Computed values

Task: estimate the r2SCAN result for Ba2RhNbO6 in Fm-3m.
Answer: computed band gap 1.36 eV

When SrAl2O4 (P21) is measured, the band gap is 6.5 eV.
Task: estimate the r2SCAN result for SrAl2O4 in P6322.
Answer: computed band gap 4.10 eV

Task: estimate the HSE06 result for elpasolite F6KLuRb2 in Fm-3m, No. 225.
Answer: computed band gap 7.98 eV

Task: estimate the r²SCAN+D4 result for Y2NI2F in Pccm.
Answer: computed band gap 3.41 eV

Task: estimate the HSE06 result for monoclinic CdF6Th in P2_1/m, No. 11.
Answer: computed band gap 7.48 eV

Q: What does r2SCAN give for U3BC2 in C2/m?
A: The computed band gap is 0.00 eV.

Task: estimate the r2SCAN result for triclinic H7Li2Nb in P1, No. 1.
Answer: computed band gap 3.81 eV

Q: What does HSE06 give for LiMg4GaO6 in P3112?
A: The computed band gap is 6.10 eV.

Task: estimate the HSE06 with spin-orbit coupling result for rhombohedral Bi4Pb2Sb2Te11 in R-3m, No. 166.
Answer: computed band gap 0.14 eV

Task: estimate the HSE06 result for hexagonal F6NaP in P6_3/m, No. 176.
Answer: computed band gap 9.87 eV

Q: What does HSE06 give for tetragonal K5O4Y in I-42m, No. 121?
A: The computed band gap is 3.81 eV.

Q: What does r2SCAN give for ilmenite-type Cl3MnNa?
A: The computed band gap is 3.48 eV.

Task: estimate the HSEsol result for rhombohedral CaHgO2 in R-3m, No. 166.
Answer: computed band gap 3.74 eV

Q: What does r²SCAN0 give for hexagonal F6Rb2Th in P-62m, No. 189?
A: The computed band gap is 10.01 eV.

Q: What does HSE06 give for tetragonal As2Mg5Si in I-4m2, No. 119?
A: The computed band gap is 1.24 eV.

Q: What does HSE06 give for triclinic AuI3Lu2O2 in P-1, No. 2?
A: The computed band gap is 3.22 eV.

Q: What does HSE06 give for Ho2(BF4)3F3 in P63/mmc (remark: 4f levels left out)?
A: The computed band gap is 8.98 eV.

Task: estimate the HSE06 result for cubic Ba3Br3Sb in Pm-3m, No. 221.
Answer: computed band gap 1.55 eV

Task: estimate the an optimally tuned hybrid result for monoclinic BeNO2P in Cc, No. 9.
Answer: computed band gap 9.57 eV

Q: What does HSE06 give for tetragonal Al2CuN4P in I-42m, No. 121?
A: The computed band gap is 2.99 eV.

Task: estimate the HSE06 result for orthorhombic Ag2K2Te4Zr in C222, No. 21.
Answer: computed band gap 1.97 eV

Q: What does HSE06 give for monoclinic CsI4 in P2_1/c, No. 14?
A: The computed band gap is 2.47 eV.

Task: estimate the DD-r²SCANH result for trigonal Cl2Mg2NaP in P-3m1, No. 164.
Answer: computed band gap 4.29 eV

Q: What does r2SCAN give for KSmS2 in R-3m (remark: 4f levels left out)?
A: The computed band gap is 2.64 eV.